Simulation summary

compound, space group, case, theory, remark, result, experiment
PrSCl, "P4/nmm, #129", -, MACE-MPA-0+D3(BJ) (machine-learned potential), -, cell volume per atom 23 Å³ per atom, -
Cu2SrO3, "Pmmn, #59", -, LDA, doubtful: it includes the strain energy of another functional's geometry, enthalpy of formation -1.6 eV/atom, -
Co3GaAl2, I4/mmm, I4/mmm order with 56% unlike pairs, SCAN, doubtful: it includes the strain energy of another functional's geometry, relative energy E_rel (reference: P4/mmm ordering) -2.119 meV/atom, -
CuPbSbTe3, "P2_1/m, #11", -, HSE06, -, calculated direct band gap 1.048 eV, -
Zn6S3SeTe2, Cm, -, PET-MAD-S 1.6 (machine-learned potential), -, B0 61 GPa, -
Tl2Te5, Cmc21, -, r²SCAN+rVV10, -, cell volume per atom 36 Å³ per atom, -
Cu2BaO2, "I4_1/amd, #141", +2% uniaxial strain along [100], GLLB-SC, -, calculated direct band gap 3.471 eV, -
WNb2VSe8, "Pmm2, #25", -, r²SCAN+rVV10, -, enthalpy of formation -0.9 eV/atom, -
PbTi3O, "Pm-3m, #221", -, r2SCAN, -, net magnetic moment μ 0.8 μ_B/atom, -
GeSi5, "P-3m1, #164", -1% uniaxial strain along [0001], PBEsol, doubtful: the gap is so narrow that the bands may be inverted, hole eff. mass (directional harmonic avg.) 0.189 m_0, -
Al5Cu3NiRh, "P4mm, #99", -, PBEsol, -, cell volume per atom 13 Å³ per atom, -
Ru6NbSi5, "Cmmm, #65", -, r2SCAN, -, mean density of states in a window of roughly ±0.4 eV centred on EF 0.540 states/eV per atom, -
ordered ZrSe1.2Te0.8, "P-3m1, #164", -, LDA, -, mean density of states in a window of roughly ±0.4 eV centred on EF 0.284 states/eV per atom, -
Mg4PdRh, Cmmm, -, PET-OMat-S (machine-learned potential), -, lowest Γ-point phonon frequency excluding acoustic modes (imaginary reported as negative) 108.2 cm-1, -
Rh4AuMg3, Cmmm, -, PBEsol, -, mean density of states in a window of roughly ±0.4 eV centred on EF 0.866 states/eV per atom; relative energy E_rel (reference: P4/mmm ordering) 4.847 meV/atom, -
Cu2MgSiSSe3, "Cm, #8", Cm order with 67% unlike pairs, SevenNet-l3i5 (machine-learned potential), -, cell volume per atom 22 Å³ per atom, -
Hg5SrP4, "P-3m1, #164", -, optB86b-vdW, -, mean density of states in a window of roughly ±0.2 eV centred on EF 0.267 states/eV per atom, -
Bi2NiFeZr4, "Pm, #6", -, N12, -, mean density of states in a window of roughly ±0.2 eV centred on EF 0.784 states/eV per atom, -
Li2MoSe4, Fd-3m, -, TASK, -, CBM effective mass 0.54 m_0, -
Fe3Ge, "Fm-3m, #225", -, LDA, -, mean density of states in a window of roughly ±0.2 eV centred on EF 0.910 states/eV per atom; ⟨vF⟩ 2.252 10⁵ m/s; spin polarization P close to the Fermi level -3.69 %; max. atomic spin moment ms 2.437 Bohr magnetons, "Fe3Ge (Pm-3m): ordered moment = 2.2 μB (for Fe, magnetization and Mossbauer spectroscopy)"
HfPt2SSe5, P3m1, -, r²SCAN+rVV10, -, enthalpy of formation -0.8 eV/atom, -
PtSn2VTe8, "P3m1, #156", -, r²SCAN+rVV10, doubtful: it includes the strain energy of another functional's geometry, enthalpy of formation -0.3 eV/atom, -
MnFe4Co2Pd, P4/mmm, -, PBEsol, -, net magnetic moment μ 2.1 μ_B/atom, -
HfNi4Si3, "Cmm2, #35", -, PBEsol, without LO-TO splitting, maximum zone-center phonon frequency (no LO-TO splitting) 389 cm-1, -